Relaxed structures from a DFT study of Ga on Ta's site in SrBi2Ta2O9 (Cmc21)

They can include metastable forms and reference structures, such as a clean host or a free molecule. Learned potentials proposed many of the starting structures, and made any amorphous part.

A periodic cell (Bi16GaO72Sr8Ta15), relaxed in DD-RSH-CAM with forces of up to 0.14 eV/Å left:
112
Lattice="0 0 -11.1166 0 11.1055 -5.5583 12.5713 -2.7764 0" pbc="T T T"
O 1.682 8.337 -15.451
O 10.515 8.347 -15.514
O 6.236 8.53 -15.117
O 8.703 4.493 -14.196
O 0.011 6.718 -14.095
O 3.901 7.333 -14.121
Ta 10.545 4.156 -14.026
Sr 12.565 6.929 -14.012
Ta 2.067 6.959 -13.966
Bi 5.007 4.019 -13.436
Bi 7.557 6.746 -13.377
Bi 5.008 9.489 -13.402
O 10.526 2.71 -12.741
O 2.07 5.498 -12.729
O 10.887 5.501 -12.676
O 10.456 8.253 -12.737
O 1.643 8.268 -12.635
O 6.215 2.594 -12.379
O 6.356 5.353 -12.348
O 6.233 8.148 -12.345
O 8.691 0.992 -11.387
O 3.906 3.752 -11.447
O 3.89 9.32 -11.388
Sr 0.001 1.359 -11.258
O 0.014 4.384 -11.322
O 8.667 6.489 -11.339
O 12.523 7.156 -11.274
Ta 2.059 9.755 -11.3
Ta 10.513 1.361 -11.243
Ta 2.061 4.087 -11.208
Sr 0.009 6.907 -11.222
Ta 10.511 6.922 -11.234
Bi 5.115 1.607 -10.854
Bi 7.565 -1.172 -10.612
Bi 7.541 4.4 -10.589
Bi 5.007 7.165 -10.604
O 2.122 -0.014 -9.976
O 10.899 0.008 -9.902
O 1.707 2.744 -9.931
O 10.502 2.796 -9.95
O 2.094 5.548 -9.928
O 10.883 5.552 -9.886
O 1.669 8.338 -9.897
O 10.451 8.355 -9.948
O 6.359 0.227 -9.598
O 6.13 2.934 -9.557
O 6.23 8.534 -9.58
O 6.337 5.753 -9.537
O 8.672 -1.019 -8.638
Ga 1.838 1.206 -8.621
O 8.682 4.515 -8.568
O 0.013 6.665 -8.561
O 3.907 7.354 -8.597
O 12.533 -1.63 -8.525
Ta 10.505 -1.399 -8.471
Sr 0.068 4.13 -8.479
Ta 10.52 4.157 -8.468
Ta 2.056 6.975 -8.49
Sr 0.021 9.728 -8.486
Bi 7.471 1.233 -7.906
Bi 4.974 4.071 -7.795
Bi 7.551 6.767 -7.833
Bi 4.988 9.514 -7.849
O 3.142 2.21 -7.699
O 1.95 -0.143 -7.189
O 10.554 2.716 -7.166
O 10.516 8.284 -7.184
O 10.868 -0.057 -7.117
O 1.93 2.767 -7.124
O 2.122 5.548 -7.142
O 10.917 5.504 -7.119
O 1.655 8.284 -7.124
O 6.331 -0.168 -6.81
O 6.132 2.585 -6.834
O 6.331 5.419 -6.764
O 6.232 8.176 -6.794
O 0.104 4.274 -5.882
O 3.898 9.298 -5.857
O 8.689 1.052 -5.78
O 8.691 6.559 -5.83
O 0.007 9.941 -5.778
Ta 10.504 1.349 -5.711
Sr 0.075 1.387 -5.721
O 3.958 3.899 -5.735
Sr 0.011 6.902 -5.694
Ta 10.529 6.916 -5.7
Ta 2.06 9.688 -5.677
Ta 2.108 4.235 -5.628
Bi 7.534 -1.172 -5.095
Bi 5 1.638 -5.076
Bi 5.047 7.159 -5.068
Bi 7.571 4.381 -5.044
O 2.07 0.047 -4.4
O 10.929 0.01 -4.356
O 10.627 2.777 -4.402
O 2.044 5.621 -4.355
O 10.902 5.561 -4.352
O 1.727 2.816 -4.33
O 6.353 0.204 -4.028
O 6.242 2.971 -4.006
O 6.378 5.756 -3.988
O 12.565 -1.63 -3.025
O 8.684 -0.954 -3.034
O 3.902 1.77 -2.989
Ta 10.527 -1.375 -2.924
Ta 2.074 1.395 -2.908
Sr 0.012 4.176 -2.885
Bi 7.568 1.152 -2.366
O 2.065 -0.062 -1.632
O 10.913 -0.043 -1.562
O 1.651 2.726 -1.566
O 6.288 -0.096 -1.217

A periodic cell (Bi16GaO72Sr8Ta15, charge -2), relaxed in DD-RSH-CAM with forces of up to 0.16 eV/Å left:
112
Lattice="0 0 -11.1166 0 11.1055 -5.5583 12.5713 -2.7764 0" pbc="T T T"
O 1.672 8.345 -15.463
O 10.474 8.38 -15.527
O 6.225 8.503 -15.131
O 12.564 3.926 -14.11
O 8.688 4.572 -14.145
O 3.892 7.321 -14.145
Ta 10.517 4.191 -14.03
Ta 2.064 6.923 -14.039
Sr 0.06 9.775 -14.024
Bi 5.011 3.926 -13.397
Bi 7.551 6.709 -13.406
Bi 5.019 9.499 -13.408
O 10.496 2.729 -12.75
O 2.054 5.536 -12.707
O 10.915 5.519 -12.667
O 1.669 8.308 -12.683
O 10.479 8.274 -12.74
O 6.233 2.601 -12.356
O 6.218 8.124 -12.35
O 6.346 5.348 -12.346
O 8.681 1.008 -11.37
O 3.895 3.779 -11.364
O 8.685 6.533 -11.384
O 3.901 9.335 -11.378
Ta 10.52 1.386 -11.251
O 12.562 1.639 -11.338
O 12.553 7.169 -11.312
Ta 2.07 9.758 -11.318
Sr 0.045 1.381 -11.188
Ta 2.057 4.129 -11.208
Sr 0.033 6.94 -11.246
Ta 10.514 6.929 -11.247
Bi 7.548 -1.171 -10.606
Bi 7.496 4.332 -10.641
Bi 5.016 7.152 -10.626
Bi 4.874 1.571 -10.472
O 10.494 2.828 -9.966
O 10.496 8.371 -9.961
O 2.07 0.017 -9.916
O 10.898 0.049 -9.895
O 1.676 2.816 -9.91
O 2.059 5.582 -9.925
O 10.895 5.582 -9.885
O 1.67 8.348 -9.901
O 6.184 2.955 -9.56
O 6.348 5.745 -9.588
O 6.217 8.52 -9.568
O 6.313 0.167 -9.539
O 8.687 -0.955 -8.596
O 3.914 1.831 -8.557
O 12.564 3.918 -8.551
O 8.679 4.547 -8.58
O 3.897 7.322 -8.594
O 12.525 -1.612 -8.543
Ta 10.55 -1.377 -8.463
Ga 2.041 1.427 -8.464
Sr 0.04 4.152 -8.464
Ta 10.513 4.176 -8.469
Ta 2.057 6.995 -8.477
Sr 0.03 9.733 -8.478
Bi 4.925 3.844 -7.86
Bi 7.551 1.149 -7.849
Bi 7.53 6.687 -7.848
Bi 5.026 9.511 -7.833
O 10.492 2.72 -7.186
O 10.51 8.27 -7.191
O 2.026 -0.026 -7.114
O 10.893 -0.032 -7.097
O 1.655 2.804 -7.097
O 10.913 5.51 -7.11
O 2.06 5.554 -7.137
O 1.673 8.322 -7.127
O 6.355 -0.211 -6.78
O 6.211 2.568 -6.777
O 6.342 5.346 -6.767
O 6.202 8.115 -6.788
O 8.678 0.995 -5.815
O 12.549 1.645 -5.755
O 3.894 3.764 -5.786
O 8.694 6.536 -5.819
O 3.901 9.356 -5.808
O -0.001 9.965 -5.762
Sr 0.056 1.372 -5.746
Ta 10.516 1.383 -5.684
Ta 2.05 4.11 -5.745
Sr 0.037 6.932 -5.692
Ta 10.52 6.935 -5.691
Ta 2.069 9.755 -5.637
Bi 5.022 1.574 -5.082
Bi 7.514 4.359 -5.107
Bi 5.03 7.132 -5.083
Bi 7.553 -1.185 -5.048
O 10.486 2.831 -4.401
O 2.044 5.574 -4.365
O 2.059 0.013 -4.346
O 10.908 0.037 -4.33
O 1.66 2.796 -4.333
O 10.915 5.595 -4.331
O 6.351 0.191 -4.009
O 6.206 2.958 -4.027
O 6.353 5.739 -4.017
O 12.57 -1.63 -2.999
O 8.697 -1.013 -3.047
O 3.889 1.765 -3.034
Ta 10.528 -1.376 -2.912
Ta 2.053 1.4 -2.916
Sr 0.023 4.188 -2.912
Bi 7.531 1.206 -2.261
O 2.056 -0.009 -1.581
O 1.669 2.76 -1.565
O 10.909 -0.042 -1.548
O 6.379 -0.227 -1.247

A periodic cell (Bi16GaO72Sr8Ta15, charge -1, net moment 1 μB), relaxed in DD-RSH-CAM with forces of up to 0.15 eV/Å left:
112
Lattice="0 0 -11.1166 0 11.1055 -5.5583 12.5713 -2.7764 0" pbc="T T T"
O 1.667 8.329 -15.464
O 10.475 8.37 -15.521
O 6.223 8.53 -15.118
O 8.684 4.562 -14.152
O 12.556 3.926 -14.109
O 3.897 7.314 -14.149
Ta 10.527 4.177 -14.021
Ta 2.061 6.908 -14.043
Sr 0.043 9.737 -14.021
Bi 5.02 3.985 -13.418
Bi 7.563 6.742 -13.387
Bi 5.013 9.491 -13.397
O 1.668 2.745 -12.671
O 10.514 2.719 -12.744
O 2.05 5.516 -12.713
O 10.896 5.511 -12.662
O 1.667 8.29 -12.682
O 10.462 8.268 -12.738
O 6.22 2.579 -12.364
O 6.356 5.358 -12.351
O 6.219 8.135 -12.341
O 8.686 1.004 -11.388
O 3.913 3.788 -11.418
O 8.676 6.542 -11.363
O 3.898 9.314 -11.372
O 0.006 4.381 -11.308
O 12.547 7.167 -11.321
Ta 2.063 9.745 -11.314
Sr 0.044 1.376 -11.202
Ta 10.52 1.374 -11.242
Ta 2.072 4.117 -11.205
Sr 0.033 6.922 -11.242
Ta 10.518 6.928 -11.237
Bi 5.063 1.599 -10.731
Bi 7.56 -1.17 -10.605
Bi 7.552 4.383 -10.615
Bi 5.006 7.168 -10.611
O 10.492 2.82 -9.965
O 10.492 8.37 -9.954
O 2.003 -0.011 -9.91
O 10.89 0.031 -9.89
O 1.737 2.801 -9.882
O 2.079 5.58 -9.935
O 10.893 5.578 -9.887
O 1.661 8.341 -9.9
O 6.347 0.215 -9.586
O 6.196 2.976 -9.602
O 6.344 5.744 -9.551
O 6.219 8.529 -9.562
O 8.673 -0.987 -8.609
O 3.807 1.79 -8.555
O 12.559 3.909 -8.558
O 8.68 4.553 -8.588
O 3.899 7.328 -8.582
O 12.522 -1.628 -8.535
Ta 10.526 -1.384 -8.456
Ga 1.891 1.373 -8.459
Sr 0.033 4.154 -8.462
Ta 10.517 4.171 -8.463
Ta 2.05 6.991 -8.476
Sr 0.027 9.731 -8.472
Bi 7.563 1.179 -7.847
Bi 5.041 4.002 -7.843
Bi 7.557 6.747 -7.847
Bi 5.007 9.511 -7.829
O 10.485 2.718 -7.185
O 2.042 5.536 -7.153
O 10.489 8.268 -7.191
O 2.034 -0.044 -7.124
O 10.876 -0.043 -7.1
O 1.624 2.776 -7.082
O 10.903 5.503 -7.11
O 1.665 8.307 -7.124
O 6.343 -0.188 -6.802
O 6.2 2.576 -6.816
O 6.353 5.366 -6.791
O 6.226 8.146 -6.785
O 8.668 1.003 -5.815
O 12.534 1.636 -5.75
O 3.909 3.813 -5.814
Ta 2.055 4.097 -5.759
O 8.684 6.54 -5.829
O 12.553 7.175 -5.782
O 3.896 9.35 -5.805
Sr 0.032 1.373 -5.706
Ta 10.512 1.382 -5.682
Sr 0.034 6.918 -5.69
Ta 10.524 6.931 -5.687
Ta 2.059 9.744 -5.636
Bi 7.547 -1.177 -5.073
Bi 5.027 1.617 -5.059
Bi 5.023 7.157 -5.059
Bi 7.579 4.391 -5.05
O 2.054 0.007 -4.351
O 10.47 2.826 -4.396
O 2.031 5.569 -4.371
O 10.889 0.032 -4.327
O 1.677 2.793 -4.332
O 10.901 5.585 -4.332
O 6.353 0.198 -4.018
O 6.238 2.975 -4.01
O 6.36 5.754 -4.008
O 12.563 -1.625 -2.998
O 8.679 -0.994 -3.031
O 3.895 1.772 -3.029
Ta 10.521 -1.376 -2.904
Ta 2.061 1.396 -2.912
Sr 0.033 4.176 -2.912
Bi 7.559 1.166 -2.307
O 2.054 -0.023 -1.587
O 10.906 -0.045 -1.547
O 6.326 -0.154 -1.224
